silver lithium bismuth antimonide Ag$_2$Li$_4$BiSb (P4/mmm), (1+1) SL by PBE → computed E$_{gap}$ 0.0 eV
CeHfO4 (P4/nmm), 2 + 2 superlattice by PBEsol → cell volume per atom 12 Å3/atom
GaP (gallium monophosphide) (R$\bar{3}$m) by PBE+D3 → cell volume per atom 21 Å3/atom; vs measured: GaP (F-43m): volume 20.24 Å³/atom (diffraction)
CaCl$_2$ (calcium dichloride), isolated sheet, parallel bilayer, Cl-on-Cl stacking by PBE → computed lowest direct band-gap energy E$_{dir}$ 5.899 eV
BN, sheet, two layers, turned 180°, N over a hollow by HSE06 (remark: doubtful: the step to a band edge, which was taken from another method's bands, may not hold here) → computed lowest direct band-gap energy E$_{dir}$ 5.453 eV
NbWRe (Cmmm), 1 + 1 superlattice by r²SCAN → average distance d$_{avg}$ from Nb to the 8 nearest atoms 2.768 Å
CdCl$_2$ (cadmium dichloride), isolated sheet, two monolayers in the same orientation, chlorine above cadmium by MS2 → ionization energy 8.3 eV
Fe2CuNi (P4/mmm) by EAM (force field) → G$_H$ 45.28 GPa, VRH-averaged elastic modulus E 121.9 GPa, second-order elastic constant C$_{11}$ 230.2 GPa, second-order elastic constant C$_{12}$ 43.99 GPa, second-order elastic constant C$_{13}$ 121.9 GPa, second-order elastic constant C$_{33}$ 153.7 GPa
Hg4Se2TeS (P3m1), 1 + 1 superlattice by LDA (remark: doubtful: it includes the strain energy of another functional's geometry) → enthalpy of formation -0.2 eV/atom
GeSe2 (P-3m1) by PBE+D3(BJ) → cell volume per atom 22 Å3/atom
HfSeTe, sheet, two layers, parallel, Te over Te by PBE+D3(BJ) → DOS within ~0.2 eV of E$_F$ 0.217 states/eV per atom, bilayer E$_{bind}$ per unit area 0.441 J/m^2
AgGaO$_2$ (silver gallate) (P3m1) by PBE (remark: doubtful) → DOS within ~0.4 eV of E$_F$ 0.172 states/eV per atom
Co-Cu-Al-In compound Co$_2$Cu$_2$AlIn (P3m1), (2+2) SL by PBE → DOS within ~0.4 eV of E$_F$ 0.895 states/eV per atom, electron spin polarization in an energy window around E$_F$ -53.14 %, largest on-site spin moment 1.473 Bohr magnetons
titanium molybdenum nitride TiMoN$_2$ (P$\bar{6}$m2) by PET-OMat-S (machine-learned potential) → enthalpy of formation -1.1 eV/atom
B4N2AsP (R3m), 1 + 1 superlattice by PET-OMat-S (machine-learned potential) → cell volume per atom 9 Å3/atom
ordered Al$_{0.5}$Ga$_{0.5}$P (P$\bar{4}$m2), (3+3) SL by PBE → θ$_D$^el 473.9 K